ZnReSiO₂N₂ [Cm, #8] by GGA-PBEsol => heat of formation -1.20 eV atom⁻¹
RhCuAl₂ [Fm-3m, #225] by r²SCAN => heat of formation -0.67 eV atom⁻¹
RaNbO3 [Pm-3m], (211) surface by r²SCAN => vacuum work function 2.30 eV
perovskite PrVO₃ by r2SCAN+U => V/N 12.1 Å³ per atom [expt.: PrVO3 (Pm-3m): volume 11.77 Å³/atom (diffraction)]
ZrPdAu₂ [Pmmn, #59], (201) surface plane by r²SCAN => r2SCAN molecular adsorption energy of H₂ -0.30 eV
NaTi₅O₄ [P-3m1, #164] by r2SCAN+rVV10 => V/N 11.3 Å³ per atom
K₆Ta₄O₁₃ [P4/mmm, #123] by a calculation of effective masses (r2SCAN on HSE06's structure, without spin-orbit coupling) => magnitude of the exchange splitting of the conduction band edge 0.00 eV, splitting between the lowest and next conduction bands at the conduction band minimum 2.02 eV, minimum energy spacing between the highest and second-highest valence bands near the band edge 0.00 eV, m_h* along the lightest direction 1.44 m₀, energy separation between the VBM and the opposite-spin valence band edge 0.00 eV, vertical energy spacing from the valence band edge to the next band below 0.02 eV
ZnSc₅Nb₆O₂₄ [P-1, #2] by r²SCAN => compression modulus 172 GPa
Zr3Ti3W4Se6S14 [P3] by r2SCAN+rVV10 => calculated bandgap energy 0.08 eV
Na₂Si₂O₅ [P2/c, #13] by r2SCAN+rVV10 => magnetization M 0.00 μB per atom
Ti₂Al₅Ge [P-4m2, #115], (112) surface plane by r²SCAN => E_surf 1.50 J/m^2
LiCaMg₃N₃ [R3m, #160] by r2SCAN+rVV10 => compression modulus 110 GPa
PbGeTeO6 [P312], (0001) surface by band alignment in G0W0 (on r2SCAN's bands) => ionization energy (G0W0) 6.67 eV, electron affinity χ of the lowest-energy surface from G_0W_0 2.39 eV
CsYTe₂ [R-3m, #166] by G₀W₀@r2SCAN => calculated G₀W₀ quasiparticle band gap 2.60 eV
HfPd₅Pb₂ [I4/mmm, #139] by r²SCAN => calculated bandgap energy 0.00 eV
HfSb [P2₁3, #198], elements: metals by r²SCAN => lowest E_f (antisite pair) 4.18 eV
BaMgSn [P4/nmm, #129], (001) surface plane by GGA-PBEsol => vacuum work function 1.95 eV
Mg₃Te₂Se [Cc, #9] by r2SCAN+rVV10 => V/N 30.7 Å³ per atom
V2W3O12 [Cmm2], (010) surface by r²SCAN => *CO adsorption energy ΔE from r2SCAN -0.56 eV
Be₂SbI [Pna2₁, #33] by r²SCAN => magnetization M 0.00 μB per atom
K2Ti2O5 [C2/m] by r2SCAN+rVV10 => G-modulus 35 GPa, Young's modulus E 89 GPa
K₃NaLa₄O₈ [Pmm2, #25], Heᵢ center by r²SCAN (remark: in a cell of 32 atoms) => binding energy of a single interstitial He atom -0.33 eV, relaxation volume Ω_rel of an interstitial helium atom 3.6 Å³
InP [P4₂/mnm, #136] by HSE06 with spin-orbit coupling => minimum direct gap minus fundamental gap from HSE06 with spin-orbit coupling 0.00 eV, HSE06 band gap reduction due to spin-orbit coupling 0.03 eV
Na₁₂Mg₂In₈Ge₂Se₅S₁₉ [Pm, #6] by r²SCAN => compression modulus 50 GPa
Co₃TiTa₂Te₆ [P31m, #157] by r2SCAN+rVV10 => heat of formation -0.46 eV atom⁻¹
Li₂HgSn₂F₁₂ [Cmm2, #35] by r2SCAN+rVV10 => density ρ 5.08 g/cm³, formation energy with respect to competing phases 63 meV per atom, cohesive energy of the solid 3.91 eV atom⁻¹
K₂Ca₃Rh₉P₇ [P-6, #174], (12-30) surface plane by r2SCAN+rVV10 => E_surf 1.10 J/m^2
Ba₃Ge₂Te₆ [R-3c, #167], (01-15) surface plane by r²SCAN => E_surf 0.30 J/m^2
BaLaY₄O₈ [Amm2, #38] by r²SCAN => surface energy for the energetically favored orientation and termination 0.54 J/m^2, Φ (lowest-energy face, lowest-energy termination) 2.15 eV
Y₆NbO₁₂ [R-3, #148] by r²SCAN => elongation of the Wulff polyhedron 1.01, Wulff shape flatness 1, relative area of the most exposed facet family in the Wulff construction 74 %, weighted surface energy of the Wulff shape 0.88 J/m^2, formation energy E_f of 5 nm NPs -3.508 eV atom⁻¹, particle sphericity from the Wulff construction 0.85
La3AlC [Imma], (112) surface by r²SCAN => E_surf 0.85 J/m^2
AcTiGe₃ [P6₃/mmc, #194], (10-10) surface plane by r²SCAN => E_surf 1.12 J/m^2